Computed values

Mg3ZnSe4 in Pm-3m
functional: PBE+D3(BJ)
volume: 19.6 Å³ per atom

ReO3-type tungstia, (001) biaxial strain, ε = -1%
functional: DFT-PBE
volume: 13.8 Å³ per atom
experimental value: unstrained WO3 (P21/c): volume 13.22 Å³/atom (diffraction)

RbInNi2F10 in Pmma
functional: PBE+U
volume: 13.4 Å³ per atom

vanadium(III) nitride in Fm-3m
functional: DFT-PBEsol
volume: 8.4 Å³ per atom
experimental value: volume 8.77 Å³/atom (diffraction)

YAl3O6 in R3, -3.6% uniaxial deformation along [0001]
functional: DFT (LDA)
volume: 9.1 Å³ per atom

LaMn2Ni3 in P6/mmm
functional: DFT-PBEsol
volume: 14.7 Å³ per atom

WNb2C3 in P-3m1, -1% biaxial strain in the (0001) plane
functional: DFT-PBE
volume: 10.9 Å³ per atom

alpha-bismuth iron oxide, (0001) biaxial strain, ε = -1.5%
functional: MACE-MPA-0 (machine-learned potential)
volume: 12.9 Å³ per atom
experimental value: unstrained BiFeO3 (R3c): volume 12.48 Å³/atom (diffraction)

Ga2NAs in R3m
functional: DFT-PBEsol
volume: 16.7 Å³ per atom

YScFe4 in F-43m, (001) biaxial strain, ε = -1%
functional: DFT-PBEsol
volume: 14.1 Å³ per atom

hafnium(IV) silicate in F-43m
functional: MACE-MPA-0 (machine-learned potential)
volume: 23.4 Å³ per atom
experimental value: HfSiO4 (I41/amd): volume 10.73 Å³/atom (diffraction)

Ge8S3Se2Te3 in C2/m, at p = 4.5 GPa
functional: DFT-PBEsol
volume: 20.8 Å³ per atom

magnesium diiodide in R-3m
functional: r2SCAN+rVV10
volume: 34.4 Å³ per atom
experimental value: MgI2 (P-3m1): volume 34.18 Å³/atom (150 K, diffraction)

wurtzite indium monoarsenide
functional: PET-OMAD-S (machine-learned potential)
volume: 28.3 Å³ per atom
experimental value: InAs (F-43m): volume 27.79 Å³/atom (diffraction)

ScGe2TaO6 in Fm-3m
functional: vdW-DF-C09
volume: 12.8 Å³ per atom

In2AlP3 in P3m1
functional: DFT-PBEsol
volume: 23.7 Å³ per atom

ZrHfO4 in I-4m2
functional: DFT-PBEsol
volume: 14.1 Å³ per atom

Al3PAs2 in P3m1
functional: SevenNet-0 (machine-learned potential)
volume: 22.6 Å³ per atom

TaNbCo6 in P4/mmm, at p = 16 GPa
functional: DFT-PBEsol
volume: 10.9 Å³ per atom

beta-manganese(II) pyrovanadate in C2/m, +2.4% uniaxial deformation along [010]
functional: DFT-PBEsol
volume: 12.2 Å³ per atom
experimental value: unstrained Mn2V2O7 (C2/m): volume 12.85 Å³/atom (diffraction)

Ag2ClI in R-3m
functional: DFT (LDA)
volume: 22.5 Å³ per atom

Ge2Si in P3m1
functional: GFN1-xTB (tight binding)
volume: 23.5 Å³ per atom

Pd2Ni2SiGe3 in Pm, -1.5% uniaxial deformation along [100]
functional: MACE-MPA-0 (machine-learned potential)
volume: 14.7 Å³ per atom

titanium(IV) oxide in P42/nmc
functional: MACE-MPA-0+D3(BJ) (machine-learned potential)
volume: 10.0 Å³ per atom
experimental value: TiO2 (P42/mnm): volume 10.39 Å³/atom (diffraction)